DFT results

Task: estimate the DFT (PBEsol) result for RuO2 (ruthenia) in C2/m, monoclinic.
Answer: average volume per atom 11.0 Å³ per atom
Experiment gives RuO2 (P42/mnm) a volume of 10.45 Å³/atom (diffraction).

Q: What does EAM (force field) give for Ni9Pd2Co in I4/mmm, tetragonal (I4/mmm site ordering, fraction of unlike pairs = 56%)?
A: The average volume per atom is 11.7 Å³ per atom.

Task: estimate the vdW-DF result for CuCrTa2 in P4/mmm, tetragonal.
Answer: average volume per atom 15.5 Å³ per atom

Task: estimate the BEEF-vdW result for Zn6AgHf in P4/mmm, tetragonal.
Answer: average volume per atom 16.4 Å³ per atom

Q: What does PET-OMat-S+D3(BJ) (machine-learned potential) give for In3Ga5Se5S3 in P3m1 (+1.5% biaxial strain in the (0001) plane)?
A: The average volume per atom is 25.6 Å³ per atom.

Q: What does DFT (PBEsol) give for Cu2Rb2STe in Amm2, orthorhombic (ε_[010] = +3%, uniaxial)?
A: The average volume per atom is 33.8 Å³ per atom.

Q: What does rVV10 give for COTe in R3m, rhombohedral?
A: The average volume per atom is 26.2 Å³ per atom.

Task: estimate the r2SCAN meta-GGA result for AlCo3Ag3 in R3m, rhombohedral (without spin polarization).
Answer: average volume per atom 13.6 Å³ per atom

Task: estimate the HSE06 hybrid DFT result for HgAsSb in P3m1 (+2% biaxial strain in the (0001) plane).
Answer: average volume per atom 27.8 Å³ per atom

Q: What does optB88-vdW give for SnCdZn2Ca2Ba in R3m, rhombohedral?
A: The average volume per atom is 28.5 Å³ per atom.

Task: estimate the DFT (PBEsol) result for Co4SrBaP8 in P4/mmm, tetragonal ((001) in-plane biaxial strain of +2%).
Answer: average volume per atom 17.1 Å³ per atom

Task: estimate the r2SCAN+D3(BJ) result for CuSiO3 (copper(II) metasilicate) in Pmma, orthorhombic (remark: not the ground state).
Answer: average volume per atom 11.2 Å³ per atom
In experiments on CuSiO3 (R-3), the volume is 15.50 Å³/atom (diffraction).

Task: estimate the r2SCAN meta-GGA result for Cu2CdSnSe4 (copper cadmium tin selenide) in Aem2, orthorhombic.
Answer: average volume per atom 24.8 Å³ per atom
In experiments on Cu2CdSnSe4 (I-42m), the volume is 24.26 Å³/atom (diffraction).

Task: estimate the DFT (PBEsol) result for Ga5Cu2Ti in I4/mmm, tetragonal.
Answer: average volume per atom 14.3 Å³ per atom

Task: estimate the MACE-MPA-0 (machine-learned potential) result for Rb2SiSb2 in Ibam, orthorhombic.
Answer: average volume per atom 39.6 Å³ per atom

Task: estimate the BEEF-vdW result for C2H6N4Se2 in P21/c, monoclinic (at p = 4.5 GPa).
Answer: average volume per atom 10.2 Å³ per atom